Computed values

Rb₂O [No. 166] by HSE06 hybrid DFT -> V/N 32.1 A^3/atom; vs lab value: Rb2O (Fm-3m): volume = 25.52 Å³/atom (diffraction)
Hf2Si [Pnma] by HSE12 -> V/N 19.2 A^3/atom
HfZrV2S4Se4 [C2/m] by rev-vdW-DF2 -> V/N 21.0 A^3/atom
CsBH₂F₂ [No. 115], 0% unlike-species pairs, Pmm2 ordering by SevenNet-l3i5 (machine-learned potential) -> V/N 18.8 A^3/atom
HfTiNbSn [No. 99], +1.6% (001) biaxial strain by r2SCAN+SOC -> V/N 19.8 A^3/atom
SrPdFeAs₂ [No. 22], +2.4% axial strain in the [001] direction by DFT (PBEsol) -> V/N 19.4 A^3/atom
BaLaFe₂O₅ [No. 123] by r2SCAN meta-GGA (remark: doubtful) -> V/N 13.5 A^3/atom
C₆H₂Br₂N₂O [No. 19], pressurized to 2 GPa by HSE06+D3 -> V/N 12.9 A^3/atom; vs lab value: C6H2Br2N2O (P212121) at ambient pressure: volume = 13.87 Å³/atom (200 K, diffraction)